DFT results

With HSE06, we obtain for lithium cadmium gallium selenide (LiCd2GaSe4) (space group I-4) a calculated energy band gap of 2.24 eV.
Calculations on CB4Cl6O (space group R3m) (+3% shear strain between [11-20] and [0001]) with CAM-B3LYP yield a calculated energy band gap of 8.53 eV.
Calculations on intermetallic FeCo2Ga (space group P4/mmm) with HSE06 yield a calculated energy band gap of 0.00 eV. As measured, FeCo2Ga (Fm-3m) has a band gap of 0 eV (metallic, no gap).
Calculations on α-titanium with HSE06 yield a calculated energy band gap of 0.00 eV. Measurements on it find a band gap of 0 eV (a metal, no gap).
Calculations on cadmium cyanamide (space group I-42d) (constrained to the ZnCN2 lattice) with HSE06@PBE yield a calculated energy band gap of 3.66 eV.
With r2SCAN+D3(BJ), we obtain for Ti3S4Te2 (space group P-3m1) (constrained to the Hf3S4Te2 lattice) a calculated energy band gap of 0.00 eV.
Calculations on carbon diselenide (space group Pbcn) with optB88-vdW yield a calculated energy band gap of 1.85 eV.
With HSE06, we obtain for SnAs4Se7 (space group P-3m1) a calculated energy band gap of 0.49 eV.